Calculated properties

Q: What does r²SCAN+D4 give for the (110) surface of zinc blende BP [F-43m] (d_slab = 8.0 Å)?
A: The electron affinity is 5.09 eV.

Task: estimate the LDA (VWN) result for Sc2Ge2SeS4 [P3m1].
Answer: electron effective mass m* 0.32 m₀

Task: estimate the PBE result for the (11-20) surface of NbTiC2 [R-3m] (d_slab = 9.3 Å).
Answer: work function φ 3.89 eV

Q: What does PBEsol give for ordered CdS0.25Se0.5Te0.25 [Pm] ((001) biaxial strain ε∥ = -1%, ordered-cell indexing)?
A: The lattice parameter a is 7.002 Å, the length of lattice vector b is 4.288 Å and the c-axis lattice parameter is 7.586 Å.

Task: estimate the PBEsol result for neutral antisite cobalt on the iron sublattice in NiCoFe [I4mm] (27-atom supercell).
Answer: average outward displacement of the defect's nearest neighbors -0.012 Å and greatest distance moved by any host atom 0.027 Å

Task: estimate the PBEsol result for a (110) film of MnTe (about 10 Å thick, with Sn for the outermost Mn).
Answer: magnetization M 1.20 Bohr magnetons per atom

Q: What does HSEsol give for a tantalum-for-vanadium substitution (site 2 of 2) in CrV3O8 [Cmmm] (substitution level 1/6)?
A: The cell spin magnetic moment is 10 Bohr magnetons and the largest single-site spin moment (m_max) is 2.302 Bohr magnetons.

Q: What does PBE give for tetragonal CsO2 [I4/mmm] (remark: doubtful)?
A: The electronic density of states near the Fermi level (within about 0.4 eV) is 1.332 states/eV per atom.

Task: estimate the RPBE result for C substituting for P in rock-salt InP [Fm-3m] (1 in 16).
Answer: electronic density of states near the Fermi level (within about 0.4 eV) 0.403 states/eV per atom

Q: What does PBE give for a neutral Ga-on-Sb antisite (next to 1 Al and 3 Ga) in GaAl2Sb3 [P3m1] (24-atom cell, from the pure elements)?
A: The formation energy E_f is 1.23 eV.

Task: estimate the r²SCAN result for the (11-20) surface of ordered In0.6Al0.4P0.4As0.6 [R3m] (d_slab = 6.2 Å).
Answer: ionization energy 5.50 eV

Q: What does PBEsol give for the (010) surface of Hf3P2 [Pnma] (d_slab = 7.1 Å)?
A: The surface energy σ is 2.27 J/m^2.

Q: What does r²SCAN+D3(BJ) give for a two-dimensional crystal of 24H-CdI2 [P3m1] (4-layer)?
A: The hole effective mass (harmonic mean over directions) is 0.788 m₀.

Q: What does PET-MAD-S 1.6 (machine-learned potential) give for ordered Cd0.5Hg0.5Se [Pmn21]?
A: The E_form is -0.51 eV/atom.

Task: estimate the HSE06@PBE result for a (111) surface slab of CdF2 (ca. 10 Å thick, outermost fluorine exchanged for hydrogen).
Answer: computed bandgap 3.28 eV

Task: estimate the r²SCAN result for ordered AlP0.5As0.5 [R3m].
Answer: electron effective mass m* 0.32 m₀

Q: What does LDA give for the (11-20) surface of CoCuSn2 [P-3m1] (4.0 Å film)?
A: The work function φ is 4.69 eV.

Q: What does PBEsol give for ordered Hf0.5Zr0.5WN2O2 [Cm]?
A: The volume per atom is 13.8 Å³ per atom.

Task: estimate the PBE result for the neutral boron interstitial in Cu2H [C2/m] (36-site supercell, μ_H at the H-rich limit).
Answer: formation energy E_f 1.93 eV

Task: estimate the PBE+D3 result for a tellurium-for-antimony substitution (next to 2 Al and 2 Ga) in ordered Ga0.75Al0.25Sb [Pmm2] (substitution level 1/16) (remark: doubtful: it includes the strain energy of another functional's geometry).
Answer: substitution energy E_sub 0.22 eV

Q: What does PBEsol give for a neutral oxygen monovacancy in ZrO2 [Ccce] ((110)-oriented, in-plane biaxial strain of +2%, supercell size 24 atoms)?
A: The greatest distance moved by any host atom is 0.114 Å.

Task: estimate the r²SCAN result for Zr substituting for Y in YSc2InN4 [I-4m2] (1 in 4) (remark: doubtful).
Answer: computed widest gap in the density of states around EF 0.963 eV

Task: estimate the EAM (force field) result for the (311) surface of Nb [Im-3m] (d_slab = 5.0 Å).
Answer: surface energy σ 2.04 J/m^2
Experimentally, Nb (Im-3m) has a mean surface energy of 2.21 J/m² (at melting point, in vacuum, zero creep).

Q: What does r²SCAN give for the (110) surface of CsCl-type AlCo (d_slab = 8.0 Å)?
A: The work function φ is 4.92 eV.

Task: estimate the PBE result for ordered Hf0.5Zr0.5O2 [Pban].
Answer: volume per atom 11.4 Å³ per atom

Q: What does PBEsol give for tetragonal InTlSe2?
A: The volume per atom is 27.0 Å³ per atom.
In the lab, it shows a volume of 27.90 Å³/atom (diffraction).

Q: What does HSEsol give for a sheet of 2H-SnS2 [P-3m1] (1 layer)?
A: The ionization energy is 7.38 eV.
As measured, SnS2 (P-3m1) has an ionisation energy of 6.44 eV (single crystal, 300 K, slight surface contamination, possible band bending, XPS).

Task: estimate the r²SCAN result for a sheet of BiSbSe2Te.
Answer: computed widest gap in the density of states around EF 1.134 eV and computed electronic gap between occupied and empty levels 1.134 eV

Task: estimate the PW91 result for a niobium-for-molybdenum substitution (site 1 of 2) in MoSiC2 [P3m1] (substitution level 1/8) (remark: doubtful: it includes the strain energy of another functional's geometry).
Answer: substitution energy E_sub -0.60 eV

Q: What does PBEsol give for La2Y2ScAl3O12 [P-4]?
A: The volumetric mass density is 5.870 g/cm³, the average nearest-neighbour interatomic distance is 1.990 Å, the lattice parameter a is 5.343 Å, the c-axis lattice parameter is 7.665 Å, the average distance from Al to its 6 nearest neighbors is 1.903 Å and the average distance from Sc to its 6 nearest neighbors is 2.032 Å.

Task: estimate the PBE result for the (110) surface of B2 RhFe [Pm-3m] (d_slab = 12.8 Å).
Answer: electronic density of states near the Fermi level (within about 0.2 eV) 0.918 states/eV per atom, spin polarisation in the vicinity of the Fermi level -71.27 % and largest single-site spin moment (m_max) 3.223 Bohr magnetons

Q: What does SevenNet-l3i5 (machine-learned potential) give for the (100) surface of RhNiAs [P4/nmm] (5.3 Å film)?
A: The surface energy σ is 1.19 J/m^2.